DFT results

Crystal, Symmetry, Method, Remark, Result, expt.
Ba₂N, P3̄m1, DFT (r2SCAN), -, theoretical VBM–CBM gap 0.00 eV, "Ba2N (R-3m): band gap = 0 eV (metallic, no gap)"
Mo₂ReTc, Ama2, DFT (r2SCAN), -, ΔHf 0.04 eV per atom, -
MgBr₂, P3̄m1, DFT (r2SCAN), -, electron density-of-states effective mass 0.30 m₀; minimum directional electron effective mass 0.29 m₀; electron effective mass in the heaviest direction 0.35 m₀; interband spacing to the next-higher band at the electron band edge 1.51 eV; valence-band density-of-states effective mass in r2SCAN 2.11 m₀; hole effective mass in the lightest direction 0.52 m₀, -
TaO₂(ClO₂), P2₁, "a learned potential, harmonic, on a structure that the potential relaxed and DFT didn't", -, "lowest zone-center optical phonon frequency (MLIP, imaginary shown as negative) 39 cm^-1; highest Γ-point phonon frequency without LO-TO splitting (machine-learning potential) 977 cm^-1; phonon ω_min over cell-doubling q (ML potential, < 0 if imaginary) 29 cm^-1; MLIP minimum phonon frequency ω_min (negative if imaginary, otherwise 0) 0 cm^-1; phonon ω_max (MLIP) 1022 cm^-1; ⟨ωph⟩ (ML potential) 369 cm^-1", -
Y₂RhAl, Fm3̄m, DFT (PBEsol), -, ΔHf -0.54 eV per atom, -
Lu₄Ni₄Pb₃, Immm, r2SCAN+rVV10, -, theoretical VBM–CBM gap 0.00 eV, -
LiBa₂AgAs₂, P6̄m2, DFT (PBE), -, minimum directional electron effective mass 0.047 m₀; electron effective mass in the heaviest direction 0.184 m₀; electron density-of-states effective mass 0.064 m₀; interband spacing to the next-higher band at the electron band edge 0.56 eV; hole effective mass in the lightest direction 0.196 m₀; hole effective mass in the heaviest direction 1.126 m₀, -
NaLi₂CaF₅, Pmm2, DFT (r2SCAN), -, calculated density 2.73 g/cm^3; cohesive energy 4.59 eV per atom, -
CrSeBr, P42/mmc, r2SCAN+rVV10, -, calculated density 5.09 g/cm^3; E_hull (compound itself excluded from the hull) 16 meV per atom; cohesive energy 3.57 eV per atom, -
CsIF₂, C2/m, r2SCAN+rVV10, -, calculated density 4.52 g/cm^3; E_hull (compound itself excluded from the hull) 3 meV per atom; cohesive energy 3.05 eV per atom, -
TlFeF₄, P4/mmm, DFT (r2SCAN), or more, electron effective mass in the heaviest direction 50 m₀, -
MgNiIn₂, Cmcm, DFT (r2SCAN), -, calculated density 6.78 g/cm^3; E_hull (compound itself excluded from the hull) 16 meV per atom; cohesive energy 2.97 eV per atom; electronic DOS g(EF) 0.34 per eV per atom, -